Calculated properties

revPBE+D3 run on GaAlO3 [R-3], substitutional Si impurity at the Ga site (SiGa), Si doping level: 25% finished: theoretical width of the largest electronic gap close to EF = 3.620 eV, theoretical electronic gap between occupied and empty levels = 0.000 eV; vs measured: GaAlO3 (alloy, R-3c): band gap 6.45 eV (film, XPS energy-loss onset)
B3LYP run on MgZnO2 [Cm], Se substituting for O (site 1 of 8), 1 in 16 finished: theoretical width of the largest electronic gap close to EF = 2.569 eV, theoretical electronic gap between occupied and empty levels = 2.569 eV; vs measured: Mg0.5Zn0.5O (alloy): band gap 4.5 eV (film, metastable solid solution)